Simulation summary

We ran r2SCAN+D4 on trigonal Ce2PI2 in P-3m1, trigonal (remark: the magnetic order is undecided) and found that its largest atomic moment is 1.03 μB, its magnetisation is 0.15 T, its size of the spin polarisation at Fermi level is 29 % and its lead of parallel spins over the best other order is 0.0 meV per magnetic atom.

We ran r2SCAN+U on Ca3CoFe12Ti16O48 in P1 and found that its magnetic moment is 0.6 μB/atom.

Experiment gives SrSnO3 (Pnma) a density of 6.56 g/cm³ (orthorhombic, powder, X-ray density). When orthorhombic SrSnO3 in Pnma, orthorhombic is calculated with r²SCAN, the density is 6.37 g/cm³, the energy above competing phases is -38 meV/atom and the cohesive energy is 5.17 eV/atom.

We ran HSE06 on rhombohedral Dy6MoO12 in R-3, rhombohedral (remark: 4f levels left out) and found that its calculated band gap is 3.7 eV.

We ran r²SCAN on orthorhombic Sc3ZrSi8 in Pmm2, orthorhombic and found that its surface energy of the lowest termination of the easiest face is 1.30 J/m².

We ran r2SCAN+rVV10 on the (20-3) monoclinic Sb3Se4 surface in C2/m, monoclinic and found that its surface energy is 0.2 J/m2.

We ran r²SCAN on Cu7Au5 in C2/m and found that its density is 14.01 g/cm³, its energy above competing phases is 19 meV/atom, its cohesive energy is 3.73 eV/atom and its states at Fermi level is 0.26 per eV per atom.

When monoclinic Pd5Te6 in C2/m, monoclinic is calculated with r2SCAN+rVV10, the shear modulus is 19 GPa and the Young's modulus is 53 GPa.

We ran r²SCAN on the (211) surface of B2 NiAl in Pm-3m (no spin) and found that its surface energy is 2.1 J/m2.

We ran the study of adsorption in the RPA (on RPBE's orbitals and structures) on the (112) beta-SrSi2 surface in I4_1/amd, tetragonal and found that its energy of CO on one atom less that at its best other site, in the RPA is -0.10 eV.

We ran r²SCAN on tetragonal KGaTe2 in I-42d, tetragonal and found that its formation energy is -0.8 eV/atom.

When monoclinic Na2MgSnTe4 in C2, monoclinic is calculated with r2SCAN+rVV10, the volume is 33 Å³/atom.

When rhombohedral Ni2PtSn4 in R-3m, rhombohedral is calculated with r2SCAN+rVV10, the magnetic moment is 0.0 μB/atom.

When CdInAlO4 in Cmcm is calculated with HSE06, the calculated least direct gap is 3.04 eV and the calculated band gap with spin-orbit coupling is 2.85 eV.

When orthorhombic InSbSe in Pnma, orthorhombic is calculated with r2SCAN+rVV10, the density is 5.57 g/cm³, the energy above competing phases is 14 meV/atom and the cohesive energy is 3.14 eV/atom.

We ran the study of adsorption in HSE06 (starting from r2SCAN's structures) on the (11-24) surface of KAuTe in P63/mmc (remark: at this coverage) and found that its adsorption energy of H by HSE06 is 0.80 eV.

We ran r²SCAN on Al(SO4)(OH) in C2/c and found that its calculated band gap is 6.8 eV.

When the (3-2-12) rhombohedral Th3Pd4 surface in R-3, rhombohedral is calculated with r2SCAN+rVV10, the work function is 3.5 eV.

We ran r2SCAN+U on triclinic Na4Ni5O10 in P-1, triclinic and found that its energy of a vacancy of O in a face is 1.92 eV.

When RbScO2 in P63/mmc is calculated with r²SCAN, the density is 4.58 g/cm³ and the energy above competing phases is -24 meV/atom.

We ran r2SCAN+rVV10 on tetragonal K4ThO4 in P-42_1c, tetragonal and found that its magnetic moment is 0.0 μB/atom.

We ran the study of adsorption in HSE06 (starting from r2SCAN's structures) on the (210) surface of TaWSi in Pnma and found that its adsorption energy of H by HSE06 is -0.96 eV.

When tetragonal Ti4CuGa5 in P4/mmm, tetragonal is calculated with r²SCAN, the volume is 15 Å³/atom.

We ran r2SCAN+rVV10 on inverse perovskite Ba3PbO in Pm-3m and found that its formation energy is -1.6 eV/atom.

When the (101) tetragonal BaCuSeF surface in P4/nmm, tetragonal is calculated with r²SCAN, the surface energy is 0.5 J/m2.

Measurements on ZrO2 (P21/c) find a volume of 11.73 Å³/atom (298 K, diffraction). When rutile-type ZrO2 in P42/mnm is calculated with HSE06, the volume is 13 Å³/atom.

When trigonal FeHfI6 in P-31c, trigonal is calculated with HSE06, the calculated band gap is 2.8 eV.

When monoclinic Hg7Cd24PtTe32 in P2, monoclinic is calculated with r2SCAN+rVV10, the formation energy is -0.4 eV/atom.

In experiments on PbO (P4/nmm), the volume is 19.68 Å³/atom (77 K, diffraction). We ran r²SCAN on tetragonal PbO in P4/nmm, tetragonal (spin-unpolarized) and found that its volume is 21 Å³/atom.

In the lab, NaScSi2O6 (C2/c) shows a volume of 11.38 Å³/atom (diffraction). We ran r²SCAN on NaScSi2O6 in C2/c and found that its volume is 11 Å³/atom.

When Sn3Te in P4/mmm is calculated with r2SCAN+rVV10, the magnetic moment is 0.0 μB/atom.

We ran an estimate of Ce³⁺'s light (PBEsol ΔSCF and a learned potential's force constants, scaled to measurement) on La2SiO4Se in Pbcm and found that its estimated energy of Ce³⁺'s 5d-4f emission is 3.46 eV.